Task: estimate the DFT-PBEsol result for Ga4P2AsSb (R3m) (remark: without LO-TO splitting).
Answer: highest optical phonon frequency at Γ 350 1/cm

Task: estimate the DFT-PBEsol result for GaHgScO4 (R3m) (remark: without LO-TO splitting).
Answer: highest optical phonon frequency at Γ 636 1/cm

Q: What does SevenNet-l3i5+D3(BJ) (machine-learned potential) give for ZrHfSeS5 (Pm) (remark: without LO-TO splitting)?
A: The highest optical phonon frequency at Γ is 505 1/cm.

Task: estimate the DFT-PBE result for AlInSc2N4 (C2/m) (remark: without LO-TO splitting).
Answer: highest optical phonon frequency at Γ 635 1/cm

When BP (zinc blende, F-43m) is measured, the highest zone-centre phonon is 794 cm⁻¹ (300 K, Raman scattering).
Task: estimate the rev-vdW-DF2 result for BP (P63/mmc) (remark: without LO-TO splitting).
Answer: highest optical phonon frequency at Γ 958 1/cm

Q: What does DFT-PBE give for Al2GaIn2P5 (R3m) (remark: without LO-TO splitting)?
A: The highest optical phonon frequency at Γ is 437 1/cm.

Task: estimate the DFT-PBEsol result for Al5PAs4 (Imm2) (remark: without LO-TO splitting).
Answer: highest optical phonon frequency at Γ 420 1/cm

Q: What does PET-OMat-S (machine-learned potential) give for ZrHfN2 (P-6m2) (remark: without LO-TO splitting)?
A: The highest optical phonon frequency at Γ is 626 1/cm.